| Compound | Symmetry | System | Method | Remark | Result | expt. |
|---|---|---|---|---|---|---|
| 6H-ZnSe | - | - | PET-MAD-S 1.6 (machine-learned potential) | - | cell volume per atom 22.7 A^3/atom | ZnSe (F-43m): volume = 22.76 Å³/atom (diffraction) |
| Ga<sub>3</sub>In<sub>2</sub>As<sub>5</sub> | #44 | -2.4% equibiaxial strain in (001), other strain components zero | PBE | - | E<sub>strained</sub> − E<sub>unstrained</sub> 12.75 meV/atom; mean in-plane normal stress in the tension-positive convention -3.360 GPa | - |
| W4S7Se | P3m1 | at 1 GPa | SevenNet-0+D3(BJ) (machine-learned potential) | - | cell volume per atom 17.4 A^3/atom | - |
| LuNaS<sub>2</sub> | #166 | - | PBEsol | - | formation energy from the elements -1.85 eV atom⁻¹ | - |
| SnTiBa<sub>2</sub>O<sub>6</sub> | #123 | - | HSE06 | - | calculated min. direct gap 4.421 eV | - |
| W<sub>4</sub>S<sub>5</sub>Se<sub>3</sub> | #6 | +3% equibiaxial strain in (001), other strain components zero | GW (G0W0@PBE) | - | calculated min. direct gap 1.613 eV | - |
| SnHfSe<sub>4</sub> | #123 | - | PBE+rVV10L | - | calculated band gap 0.00 eV | - |
| PbMnCl<sub>6</sub> | #146 | - | rev-vdW-DF2 | - | cell volume per atom 25.5 A^3/atom | - |
| orthorhombic NiSi | #62 | - | PET-OMAD-S (machine-learned potential) | - | cell volume per atom 11.8 A^3/atom | volume = 12.10 Å³/atom (diffraction) |
| GaBP<sub>2</sub> | #156 | +1% (0001) biaxial strain | PBEsol | - | lattice parameter along the a axis 3.526 angstrom; unit-cell edge length c 5.899 angstrom; mass density 3.724 g cm⁻³; mean distance to the closest neighbouring atom 2.085 angstrom; shortest bond length from B to its first coordination sphere 1.978 angstrom; largest B–ligand distance in the first coordination shell 2.124 angstrom | - |
| NaAsS<sub>2</sub> | #166 | at 4.5 GPa | PBE+D3 | - | cell volume per atom 18.7 A^3/atom | NaAsS2 (P21/c) at ambient pressure: volume = 23.00 Å³/atom (diffraction) |
| TiBi<sub>2</sub>MgO<sub>6</sub> | #146 | - | r2SCAN | - | calculated min. direct gap 3.048 eV | - |
| rhombohedral Al<sub>4</sub>C<sub>3</sub> | - | - | revPBE | without LO-TO splitting | highest optical phonon frequency at Γ 845 1/cm | highest zone-centre phonon = 864.4 cm⁻¹ (powder, Raman) |
| Zn<sub>2</sub>MgO<sub>3</sub> | #9 | -4.5% strain along the [001] axis, no transverse cell relaxation | PBEsol | - | m<sub>e</sub>* 0.25 m_0 | - |
| Cu2NiSn | Fm-3m | - | rSCAN | doubtful: it includes the strain energy of another functional's geometry | formation energy from the elements 0.07 eV atom⁻¹ | Cu2NiSn (alloy, Fm-3m): formation enthalpy = -56.39 kJ/mol (298 K, tin solution drop calorimetry) |
| CuPt-ordered In2PAs | R3m | -2% biaxial strain in the (0001) plane | GFN1-xTB (tight binding) | - | cell volume per atom 26.6 A^3/atom | - |